{"compound": "tetragonal Na2HF(110) surface", "space_group": "P4/mmm", "system": "4.7 Å slab", "method": "GGA-PBEsol", "computed band gap [eV]": 3.89}
{"compound": "Hf2Sn2SeS7", "space_group": "P1", "method": "GGA-PBE", "computed band gap [eV]": 0.15}
{"compound": "Y2GaInN4", "space_group": "R-3m", "system": "(11-20) surface, 6.7 Å film", "method": "GGA-PBEsol", "computed band gap [eV]": 0.62}
{"compound": "Cd3Se2S", "space_group": "Imm2", "system": "(100) surface, 6.5 Å film", "method": "r²SCAN", "computed band gap [eV]": 1.92}
{"compound": "tetragonal Al2PSb", "space_group": "P-4m2", "method": "revPBE", "computed band gap [eV]": 0.68}
{"compound": "cubic platinum (Pt)", "space_group": "Fm-3m", "system": "(001)-oriented surface, 21.8 Å slab", "method": "WC+SOC", "computed band gap [eV]": 0.00, "measured": "bulk Pt (Fm-3m): band gap = 0 eV (a metal, no gap)"}
{"compound": "monoclinic MgCd4ZnSe6", "space_group": "Pm", "method": "GGA-PBE", "computed band gap [eV]": 1.00}
{"compound": "orthorhombic Cs3Rb3Cl3I2Br", "space_group": "Cmm2", "method": "GGA-PBE", "computed band gap [eV]": 4.00}
{"compound": "monoclinic In2GaAlO6", "space_group": "Cm", "method": "RPBE", "computed band gap [eV]": 1.66}
{"compound": "rhombohedral bismuth antimonide (BiSb)", "space_group": "R3m", "method": "GGA-PBE", "computed band gap [eV]": 0.00}
{"compound": "hexagonal cadmium(II) telluride(11-20) surface", "space_group": "P63mc", "system": "4.6 Å slab", "method": "HSE", "computed band gap [eV]": 3.06, "measured": "CdTe (P63mc): band gap = 1.47 eV (film, UV-Vis absorption)"}
{"compound": "monoclinic HfSnS2Se2", "space_group": "Pm", "system": "nanosheet, thickness of 2 layers", "method": "HSE", "remark": "doubtful: the gap is so narrow that the bands may be crossed or inverted", "computed band gap [eV]": 0.14}